| Formula | Symmetry | System | Method | Remark | Result | experimental value |
|---|---|---|---|---|---|---|
| tetragonal PtVGeSi | P4mm, #99 | in the PtNiGeSi lattice | GGA-PBEsol | - | density of states within about 0.2 eV of the Fermi level 0.700 states/eV per atom; mean Fermi velocity 2.841 10⁵ m/s | - |
| rhombohedral Hf$_2$MnCo$_3$ | R$\bar{3}$m, #166 | -1.5% (0001) biaxial strain, out-of-plane dimension fixed | HSE | - | density of states within about 0.2 eV of the Fermi level 0.416 states/eV per atom; spin polarisation near the Fermi level -10.19 %; largest spin moment on one atom 3.144 μB | - |
| BiNiO3 | Imma | - | SCAN | - | density of states within about 0.2 eV of the Fermi level 0.182 states/eV per atom; spin polarisation near the Fermi level 90.62 %; largest spin moment on one atom 1.063 μB | BiNiO3 (P-1): ordered moment 1.76 μB (for Ni, 5 K, neutron powder diffraction) |
| orthorhombic HfZrMg$_4$ | Immm, #71 | - | LDA | - | density of states within about 0.2 eV of the Fermi level 0.926 states/eV per atom | - |
| cubic In$_6$Al$_2$O | Fm$\bar{3}$m, #225 | in the Sc$_6$Al$_2$O lattice | HSE | doubtful | density of states within about 0.2 eV of the Fermi level 0.330 states/eV per atom | - |
| Ti2TaMoRh2 | #99 | using the Ti2TaMoCu2 cell parameters | GGA-PBEsol | - | density of states within about 0.2 eV of the Fermi level 0.940 states/eV per atom | - |
| hexagonal HfIrSn | P$\bar{6}$2m, #189 | - | LAK | - | density of states within about 0.2 eV of the Fermi level 0.190 states/eV per atom | - |
| orthorhombic LaRu$_2$Si | Cmcm, #63 | at a pressure of 16 GPa | optPBE-vdW | - | density of states within about 0.2 eV of the Fermi level 0.676 states/eV per atom | - |
| orthorhombic VCrB$_2$ | Amm2, #38 | +2.25% (001) biaxial strain | SCAN+rVV10 | - | density of states within about 0.2 eV of the Fermi level 0.530 states/eV per atom; mean Fermi velocity 3.592 10⁵ m/s | - |
| trigonal CoAu$_2$NiIn | P3m1, #156 | - | GGA-PBEsol | - | density of states within about 0.2 eV of the Fermi level 1.242 states/eV per atom; spin polarisation near the Fermi level -60.28 %; largest spin moment on one atom 1.316 μB | - |
| monoclinic Ag$_7$Pb$_3$ | C2/m, #12 | at a pressure of 10 GPa | rMS-RPBEl | - | density of states within about 0.2 eV of the Fermi level 0.285 states/eV per atom | - |
| shandite-type Rh$_3$Pb$_2$S$_2$ | - | - | r²SCAN | - | density of states within about 0.2 eV of the Fermi level 0.534 states/eV per atom | - |